r²SCAN gives the (101) surface of LaRu2ZnP in P4/nmm a work function of 3.07 eV.

GGA-PBEsol predicts that BaLaMgSbO6 in Pc has a shear modulus of 72 GPa and a Young's modulus of 183 GPa.

r²SCAN gives the (01-13) surface of Zr9O2N4 in P-3c1 a work function of 2.91 eV.

r²SCAN predicts that the (221) surface plane of AgWO<sub>3</sub> in #221 has a surface energy of 1.16 J/m2.

HSE predicts that NaBiO<sub>3</sub> in #161 has a calculated band gap of 1.40 eV. In the lab, NaBiO3 (R-3) shows a band gap of 2.6 eV.

HSE gives Zn<sub>2</sub>PdO<sub>4</sub> in #91 a calculated band gap of 3.05 eV.

r²SCAN predicts that Heusler Co<sub>2</sub>TiGe has a shear modulus of 99 GPa and a Young's modulus of 256 GPa.

r²SCAN predicts that K<sub>3</sub>GaCrN<sub>4</sub> in #52 has a bulk modulus of 48 GPa.

the study of adsorption in BEEF-vdW (on RPBE's structures) predicts that the (10-1) surface plane of Hf<sub>5</sub>ZrS<sub>8</sub> in #6 has a spread of the adsorption energy of H over BEEF-vdW's ensemble of 0.10 eV.

r²SCAN predicts that the (010) surface of Li3In17N18 in Pm has a surface energy of 1.37 J/m2.

r²SCAN predicts that ZnSc5GaAl4O16 in P2/m has a formation energy of -3.31 eV/atom.

RPBE gives the (001) surface plane of RuPt<sub>8</sub> in #129 an adsorption energy of H by RPBE of -0.52 eV, an adsorption energy of O by RPBE of 1.37 eV and an adsorption energy of H less that of O by RPBE of -1.89 eV.

r2SCAN+rVV10 predicts that Bi<sub>2</sub>SbTe<sub>3</sub> in #164 has a net magnetic moment of 0.00 μB/atom.

r²SCAN predicts that Mn<sub>6</sub>B<sub>5</sub>C in #38 has a bulk modulus of 243 GPa.

r²SCAN gives the (11-2) surface plane of La<sub>2</sub>ScGaO<sub>6</sub> in #14 (remark: perhaps lowered by a distortion) a surface energy of 1.20 J/m2.

the study of adsorption in HSE06+D4 (starting from r2SCAN's structures) gives the (40-1) surface plane of Cu<sub>3</sub>Mg<sub>5</sub>CoO<sub>9</sub> in #2 an adsorption energy of OH by HSE06+D4 of 1.09 eV.

r2SCAN+rVV10 predicts that Cs12Ag5BiCuTa5Te20Se4 in F222 has a bulk modulus of 16 GPa.

r²SCAN predicts that Ni<sub>4</sub>Rh in #87 has a volume of 11.3 Å³/atom.

r²SCAN predicts that Al<sub>2</sub>O<sub>3</sub> in #162 has a volume of 10.5 Å³/atom. Experiment gives Al2O3 (R-3c) a volume of 8.50 Å³/atom (diffraction).

r²SCAN predicts that PdIn3 in I-4 has a shear modulus of 12 GPa and a Young's modulus of 34 GPa.

PBE0 gives Li14MnN5 in Cmmm a formation energy of -0.38 eV/atom.

r2SCAN+rVV10 gives BaSnTe<sub>2</sub> in #166 a net magnetic moment of 0.00 μB/atom.

r²SCAN gives Ho<sub>2</sub>ScRu<sub>2</sub>Si<sub>3</sub> in #38 (remark: 4f moments left out) a net magnetic moment of 0.00 μB/atom.

r²SCAN predicts that an isolated Cu impurity in Ti<sub>3</sub>Tc<sub>3</sub>Co in #63 has a heat of solution of Cu of 0.61 eV, a heat of solution of Cu at saturation of 0.61 eV, a change of volume by one atom of Cu of -4.9 Å³ and an excess of the heat at saturation over that from the element of 0.00 eV.

HSE gives BiGa(BO<sub>3</sub>)<sub>2</sub> in #148 a volume of 10.6 Å³/atom.

r²SCAN predicts that the (012) surface plane of UTaC<sub>2</sub> in #62 has a work function of 2.86 eV.

the study of adsorption in HSE06+D4 (starting from r2SCAN+rVV10's structures) gives the (100) surface plane of Sc<sub>3</sub>RhS<sub>6</sub> in #43 (slab: large) an adsorption energy of H by HSE06+D4 of -0.09 eV.

r²SCAN gives the (10-11) surface of Ba2HfTaO6 in P-3m1 a surface energy of 1.41 J/m2.

HSE predicts that Al<sub>7</sub>O<sub>9</sub>N in #12 has a calculated band gap of 4.46 eV.

HSE predicts that MgTiTeO6 in P321 has a calculated band gap of 4.11 eV.

HSE gives Cs<sub>3</sub>SiB<sub>11</sub>H<sub>2</sub> in #107 a calculated least direct gap of 0.57 eV.

MS2 gives PrCrN<sub>3</sub> in #15 (remark: 4f levels left out) a calculated least direct gap of 1.45 eV.